Formula & Symmetry & System & Theory & Remark & Result & experiment \\
\hline
tetragonal Ge2 Ni2 Th1 & I4/mmm & - & DFT (PBEsol) & - & E$_{form}$ -0.76 eV/atom & - \\
trigonal Br1 Cr1 Li1 P1 & P3m1 & +3% biaxial strain in the (0001) plane & DFT (PBEsol) & - & atomic volume 18.1 Å³ per atom & - \\
rhombohedral Bi1 Br12 Cs4 Nb1 & R-3m & on the lattice of Cs4BiNbI12 & DFT (PBEsol) & - & computed band gap 0.92 eV & - \\
hexagonal Nb1 Se4 W1 & P-6m2 & - & rVV10 & without LO-TO splitting & ω$_{max}$(Γ) 295 cm^-1 & - \\
orthorhombic Au1 Cs1 Se1 & Cmcm & +0.75% biaxial strain in the (001) plane & MACE-MPA-0 (machine-learned potential) & - & atomic volume 39.4 Å³ per atom & unstrained Au1 Cs1 Se1 (Cmcm): volume = 35.34 Å³/atom (diffraction) \\
TiNbN2 & P4/mmm & +1% uniaxial strain along [001], other dimensions held & DFT (PBEsol) & - & mean nearest-neighbor separation 2.151 Å; shortest Nb–neighbor distance in the first coordination shell 2.151 Å; maximum first-shell Nb–neighbour separation r$_{max}$ 2.169 Å & - \\
monoclinic Ni2 O8 Se2 Te1 & C2/c & - & PBE+U & - & a-axis lattice constant 12.68 Å; b-axis length 5.274 Å; lattice parameter c 11.61 Å; angle between the a and c axes of the conventional cell 100.2 ° & - \\
hexagonal Ca1 Ga2 & P6/mmm & - & DFT (PBEsol) & - & theoretical density 4.625 g/cm³; mean nearest-neighbor separation 2.725 Å & - \\
trigonal Al3 As1 Sb2 & P3m1 & -3% biaxial strain in the (11-20) plane & DFT (PBE) & without LO-TO splitting & ω$_{max}$(Γ) 363 cm^-1 & - \\
B2 ScCu & Pm-3m & - & DFT (r2SCAN) & - & compression modulus 96 GPa & - \\
tetragonal Bi2 Cl1 O4 Y1 & P4/mmm & +1.5% uniaxial strain along [001] & DFT (PBE) & - & a-axis lattice constant 3.890 Å; lattice parameter c 9.221 Å; theoretical density 7.216 g/cm³; mean nearest-neighbor separation 2.419 Å; shortest Bi–neighbor distance in the first coordination shell 2.251 Å; maximum first-shell Bi–neighbour separation r$_{max}$ 2.251 Å & unstrained Bi2 Cl1 O4 Y1 (P4/mmm): a = 3.849, c = 8.885 Å (diffraction) \\
orthorhombic ordered HgS$_{0.5}$Se$_{0.5}$ & Pmc2$_1$ & - & Stillinger-Weber (force field) & without LO-TO splitting & ω$_{max}$(Γ) 342 cm^-1 & - \\
tetragonal ordered Cs$_{0.5}$Rb$_{0.5}$ & P4/mmm & -2.4% biaxial strain in the (001) plane & DFT (PBE) & - & theoretical density 1.749 g/cm³ & - \\
orthorhombic Mn1 N2 Si1 & Pna2$_1$ & +2.4% biaxial strain in the (001) plane & SevenNet-0 (machine-learned potential) & - & atomic volume 11.4 Å³ per atom & unstrained Mn1 N2 Si1 (Pna21): volume = 10.89 Å³/atom (diffraction) \\
AlS & - & sheet, on the lattice of GaS & optB88-vdW & - & conduction band minimum below the vacuum level 3.98 eV & - \\
orthorhombic C1 O8 Si2 Sn1 & Immm & - & DFT (PBE) & - & E$_{form}$ -1.26 eV/atom & - \\
tetragonal Ca2 O6 Pb1 Sn1 & P4/mmm & - & SevenNet-0 (machine-learned potential) & - & E$_{form}$ -1.79 eV/atom & - \\
monoclinic La2 O6 Sn1 Sr1 & P2$_1$/c & - & DFT (PBE) & - & CBM effective mass 0.52 m_e & - \\
FeOF & Pmn21 & - & DFT (r2SCAN) & - & magnetic moment 0.00 μB/atom & - \\
SrCdF4 & P4/mmm & - & PET-MAD-S 1.6 (machine-learned potential) & without LO-TO splitting & ω$_{max}$(Γ) 380 cm^-1 & - \\
NiZnTi2O6 & R3 & -3% uniaxial strain along [1-100] & DFT (PBEsol) & - & a-axis lattice constant 4.939 Å; lattice parameter c 13.82 Å; theoretical density 5.279 g/cm³; mean nearest-neighbor separation 1.892 Å; shortest Zn–neighbor distance in the first coordination shell 1.996 Å; maximum first-shell Zn–neighbour separation r$_{max}$ 2.236 Å & - \\
monoclinic Mg2 Se3 Te1 Zn2 & Pm & - & vdW-DF & - & CBM effective mass 0.13 m_e & - \\
zinc blende ZnTe & - & - & rSCAN & - & computed band gap 1.80 eV & band gap = 2.26 eV (cubic, 300 K) \\
trigonal Cd1 Hg1 S1 Se1 & P3m1 & at 4 GPa & DFT (r2SCAN) & - & atomic volume 25.9 Å³ per atom & - \\
rhombohedral Fe3 Ga1 O6 & R3 & - & PET-OMat-S (machine-learned potential) & without LO-TO splitting & ω$_{max}$(Γ) 627 cm^-1 & - \\
S1 Se1 Sn1 & - & free-standing 2D crystal & DFT (PBE) & doubtful & conduction band minimum below the vacuum level 5.12 eV & - \\
NaCrS2O8 & C2/m & - & PBE+U & - & E$_{form}$ -2.09 eV/atom & - \\
GaAl3O6 & R-3 & R-3 order with 50% unlike pairs & PW91 & doubtful: it includes the strain energy of another functional's geometry & E$_{form}$ -2.72 eV/atom & - \\
cubic Mn5 O8 Zn1 & F-43m & - & DFT (PBEsol) & doubtful & electronic density of states near the Fermi level (within about 0.4 eV) 0.610 states/eV per atom; spin polarization near the Fermi level -59.68 %; largest local spin magnetic moment μ$_{spin}$ 4.023 μ_B & - \\
β-Ga$_2$O$_3$ & C2/m & - & DFT (PBEsol) & without LO-TO splitting & ω$_{max}$(Γ) 733 cm^-1 & highest zone-centre phonon = 766.7 cm⁻¹ (monoclinic beta, single crystal, 300 K, Raman scattering) \\
TmAg2In & Fm-3m & - & r2SCAN+rVV10 & - & magnetic moment 0.40 μB/atom & - \\
Cu & Im-3m & - & SevenNet-l3i5 (machine-learned potential) & - & E − E$_{fcc}$ 26.60 meV atom⁻¹ & - \\